First-principles data

Calculations on cubic perovskite rubidium magnesium fluoride (Pm-3m) with PBEsol yield a mean atomic volume of 13.4 Å3/atom. Calculations on InAlO3 (Pm-3m) (at 6 GPa) with PBE yield a N(E) within ~0.2 eV of EF of 0.237 states/eV per atom. Calculations on Ag2GeS3 (Cmc21) with PBEsol yield an electron band mass of 0.11 m_0. Calculations on TaN (I41md) with HSE06 yield a computed Eg (direct) of 1.415 eV. Calculations on β-sodium disulfide (P63/mmc) with PBE yield a unit-cell parameter a of 4.507 Å, a c-axis lattice parameter of 10.28 Å, a crystal density of 2.022 g cm⁻³, an average nearest-neighbor distance of 2.538 Å, a smallest first-neighbour distance of sulfur of 2.169 Å and a distance from S to its farthest first-shell neighbor of 2.169 Å. As measured, it has a = 4.494, c = 10.228 Å (X-ray rotation and powder photographs) and a density of 2.05 g/cm³ (β, Li2O2 type). Calculations on AlBN2 (P-4m2) (+1% biaxial strain in the (100) plane) with PBEsol (remark: doubtful) yield a reciprocal of the direction-averaged inverse hole effective mass of 0.714 m_0. With PBEsol, we obtain for ordered Hf0.5Zr0.5O2 (Pc) a computed Eg of 3.96 eV. With r2SCAN, we obtain for Hf3Ge (Pm-3n) a N(E) within ~0.2 eV of EF of 1.077 states/eV per atom, a GH of 50.94 GPa, an aggregate Young's modulus Y (VRH) of 133.9 GPa, an elastic modulus C11 of 237.1 GPa, an elastic modulus C12 of 61.35 GPa and an elastic modulus C44 of 34.79 GPa. With PBE+D3(BJ), we obtain for Zr2Br5Cl3 (P1) (+2.4% biaxial strain in the (010) plane, other dimensions held) an average nearest-neighbor distance of 2.496 Å, a smallest first-neighbour distance of chlorine of 2.332 Å and a distance from Cl to its farthest first-shell neighbor of 2.684 Å. With PBE, we obtain for GaAlNAs (Pmm2) (+0.75% biaxial strain in the (001) plane) a N(E) within ~0.2 eV of EF of 0.150 states/eV per atom, an average Fermi velocity of 4.407 10⁵ m/s, an E_strained − E_unstrained of 0.557 meV/atom and a mean in-plane normal stress in the tension-positive convention of 0.863 GPa. Calculations on Ti3MoRuCo (P4mm) (+1% biaxial strain in the (001) plane) with RPBE yield a net magnetization of 0.07 Bohr magnetons per atom. With PBE, we obtain for nickel trialuminide (R-3m) (+1.5% uniaxial strain along [0001], other dimensions held) a N(E) within ~0.2 eV of EF of 0.339 states/eV per atom, an average Fermi velocity of 6.589 10⁵ m/s, an E_strained − E_unstrained of 1.999 meV/atom and a uniaxial stress σ (positive in tension) of 2.930 GPa.